Calculated properties

tetragonal CdIn₂GeN₄ in I-42m by HSE06 => computed least direct gap 1.15 eV
half-Heusler MgCuSb in F-43m by r²SCAN => volume 19.7 Å³ per atom; vs measured: volume 19.55 Å³/atom (diffraction)
orthorhombic Th₂S₃ in Pnma by r²SCAN => shear modulus 48 GPa, Young's modulus 123 GPa
Si3O2F6 in C2/c by r2SCAN with independent particles and HSE06's gap, at long wavelengths => long-wave birefringence by independent particles 0.269, long-wave refractive index by independent particles 1.47